DFT results

| Compound | Symmetry | System | measured | Method | Remark | Result |
|---|---|---|---|---|---|---|
| NaNbS2 | P63/mmc | -0.5% uniaxial strain along [0001] | - | optB88-vdW | - | hole conductivity effective mass (directional harmonic mean) 0.647 mₑ |
| T2-MgAl₂C₂ | P3̄m1 | uniaxial strain ∥ [112̄0]: +2% | - | PBEsol on HSE06 bands+SOC | - | directionally averaged electron mobility at 300 K 198.9 cm²/(V s); electron mobility along the stress direction at 300 K 315.5 cm²/(V s); mean transverse electron mobility (⊥ to the loading axis, 300 K) 140.6 cm²/(V s); isotropically averaged hole mobility (T = 300 K) 62.62 cm²/(V s); μh along the stress axis at 300 K 17.34 cm²/(V s); 300 K mobility of holes averaged over directions perpendicular to the stress 85.26 cm²/(V s) |
| antifluorite rubidium sulfide | Fm3̄m | under biaxial strain of +0.8% in the (001) plane | - | DFT-PBEsol | doubtful | hole conductivity effective mass (directional harmonic mean) 2.505 mₑ |
| cubic Au₃Pd | Pm3̄m | in the unit cell of Au₃Cu | - | DFT (LDA) | doubtful | mean density of states in a window of roughly ±0.2 eV centred on EF 0.309 states/eV per atom |
| cristobalite-like boron phosphate | - | pressure: 3 GPa | - | PW91 | - | average electron effective mass 0.58 mₑ |
| cubic Li₂CuGe | F4̄3m | in the unit cell of Li₂AuGe | - | DFT-PBEsol | - | mean density of states in a window of roughly ±0.2 eV centred on EF 0.290 states/eV per atom; average vF 8.685 10⁵ m/s |
| A-lanthanum oxide | - | under biaxial strain of -1.2% in the (0001) plane | unstrained La2O3 (Ia-3): volume 18.62 Å³/atom (diffraction) | PET-OMat-S (machine-learned potential) | - | atomic volume 16 Å³ per atom |
| monoclinic GaAl₂PSb₂ | Cm | - | - | DFT (r2SCAN) | - | average electron effective mass 0.25 mₑ |